According to r²SCAN, cubic Sn4Pt4Ba3 (space group I-43m) has a bulk modulus of 74 GPa. According to r²SCAN, orthorhombic Er2EuS4 (space group Pnma) has an electrons per atom (filled shells, Eu 5d) of 1.3, an electrons per atom (filled shells, Eu 4f) of 6.9, a band centre from the valence band top (filled shells, Eu 4f) of -0.08 eV, an electrons per atom (filled shells, Er 5d) of 1.8, an electrons per atom (filled shells, S 3p) of 4.7 and a band centre from the valence band top (filled shells, S 3p) of -3.84 eV. According to r²SCAN, Sr2MgAg (space group P4/mmm) has a colour CIELAB (L*) of 75, a colour CIELAB (a*) of -3, a colour CIELAB (b*) of -10 and a colour CIELAB (C*) of 10. According to r²SCAN, tetragonal AgPd9Mn2 (space group P4/mmm) has a formation energy of -0.26 eV/atom. At the r2SCAN + spin-orbit coupling level, cubic Fe11Si5 (space group Pm-3m) shows a spin magnetisation of 1.09 T. Experiment gives Ba4SiAs4 (P-43n) a volume of 32.73 Å³/atom (diffraction). At the r2SCAN+rVV10 level, Ba4SiAs4 (space group P-43n) shows a volume of 32.9 Å³/atom. According to r2SCAN+rVV10, monoclinic C6H4BrCu2N5 (space group Cc) has an electron mass (along a) of 2.3 m_e, an electron mass (along b) of 10 m_e and an electron mass (normal to the ab plane) of 32 m_e. According to r2SCAN+U, trigonal CrHgKF6 (space group P-31c) has an energy above hull of 22 meV/atom, a density of 4.46 g/cm³ and a formation energy with spin-orbit coupling of -2.589 eV/atom. According to r2SCAN+rVV10, monoclinic NpPd2Cs2Te4 (space group C2/m) has a magnetic moment of 0.33 μB/atom. According to r2SCAN+rVV10, rhombohedral BiLi2KCl6 (space group R-3) has an electron mass (in the ab plane) of 0.90 m_e and an electron mass (along c) of 11 m_e. At the r²SCAN level, hexagonal In4Rh2Y3 (space group P-6) shows an interband ε2 (0.5 eV) of 64, an interband ε2 (0.75 eV) of 40, an interband ε2 (1 eV) of 18, an interband ε2 (1.25 eV) of 20, an interband ε2 (1.5 eV) of 20 and an interband ε2 (2 eV) of 21. At the r2SCAN+rVV10 level, rhombohedral PuKBr6 (space group R-3) shows a distance to the next valence band of its spin of 0.00 eV. According to HSE, cubic cesium tetrathioarsenate (space group I-43m) has a theoretical least direct gap of 3.48 eV and a theoretical band gap with spin-orbit coupling of 3.42 eV. According to r²SCAN, monoclinic PtNiGe2 (space group P21/m) has a theoretical band gap of 0.00 eV. At the r2SCAN+rVV10 level, orthorhombic URa2S4 (space group Pbam) shows a site moments (U) of 1.91 μB. At the r2SCAN+U shifted to the HSE06 gap level, monoclinic MoK3F7 (space group Cm) shows a refractive index at long wavelengths of 1.48, an electronic permittivity of 2.19, a refractive index at 589 nm of 1.49, a birefringence at long wavelengths of 0.010, a birefringence at 589 nm of 0.011 and a Abbe number of 57. At the r²SCAN level, C54 titanium disilicide (space group Fddd) shows an elastic constant (C11) of 338 GPa, an elastic constant (C12) of 21.5 GPa, an elastic constant (C13) of 87.6 GPa, an elastic constant (C22) of 325 GPa, an elastic constant (C23) of 25.3 GPa and an elastic constant (C33) of 430 GPa. At the r2SCAN+U level, La2CuTiO6 (space group P21/c) shows a Neel temperature of 9.1 K, a mean field temperature of 17 K, a Curie Weiss temperature of -15 K, a magnon bandwidth of 9.3 meV, a fastest magnon speed of 8.8 km/s and a slowest magnon speed of 2.4 km/s. According to r²SCAN, MgGa6Al5 (space group C2/m) has a shear modulus of 14.5 GPa, a Young's modulus of 40.8 GPa, a Poisson ratio of 0.40, a density of 4.72 g/cm³, a hydrostatic bulk modulus of 68.3 GPa and a universal anisotropy index of 0.39. According to HSE, monoclinic C8H12ClN3O3S (space group P21) has a theoretical least direct gap of 4.01 eV and a theoretical band gap with spin-orbit coupling of 3.99 eV. At the r2SCAN+rVV10 level, tetragonal Y5Sb4Se (space group I4/mmm) shows a mean Bader basin volume (Y) of 16.7 Å³, a mean Bader basin volume (Sb) of 41.4 Å³ and a mean Bader basin volume (Se) of 35.1 Å³. At the r²SCAN level, trigonal chromium(III) selenide (space group P-31c) shows a log moment slope with log volume of 0.46 and a hydrostatic bulk modulus of 61.4 GPa. At the r²SCAN level, lacunar spinel V4GaSe8 (space group F-43m) shows an absorption of a small sphere in water (400 to 700 nm) of 9.8 μm²/μm³ and an absorption of a small sphere in water (700 to 1350 nm) of 2.2 μm²/μm³. According to r²SCAN, La2PdSi (space group Amm2) has an interband ε2 (0.5 eV) of 52, an interband ε2 (0.75 eV) of 50, an interband ε2 (1 eV) of 35, an interband ε2 (1.25 eV) of 30, an interband ε2 (1.5 eV) of 24 and an interband ε2 (2 eV) of 16.